Calculated properties

compound  space group  case  functional  calculated band gap [eV]  measured
ScInAlN3  P3m1  -  PBE  1.70  -
rock-salt indium nitride  Fm3̄m  -  SCAN  0.34  InN (phase not stated): band gap 0.7 eV (typical value)
Pd₄GeSi₃  Pm  -  r2SCAN+rVV10  0.00  -
Ti2MnOs  Fm-3m  at 4.5 GPa  PBE  0.00  -
CaF2  Pnnm  -  HSE06@PBE  9.10  CaF2 (Fm-3m): band gap 12.0 eV
Li₄RuIrO₆  C2  under biaxial strain of +2.4% in the (010) plane  HSE06  0.90  -
cubic sodium thioantimonate  -  -  PBEsol  1.83  -
β-NaFeO2-type zinc germanium nitride  -  -  HSE06@PBE  3.00  band gap 3.3 eV (orthorhombic, direct)